Calculated properties

formula & symmetry & system & functional & volume [Å³ per atom] & experimental value \\
\hline
tetragonal Ba$_{2}$O$_{6}$PbSn & P4/mmm & -2% (100) biaxial strain & PBEsol & 14.4 & - \\
MnP-type FeP & Pnma & +1.5% (001) biaxial strain & PET-OMat-S (machine-learned potential) & 11.6 & unstrained FeP (Pnma): volume 11.80 Å³/atom (diffraction) \\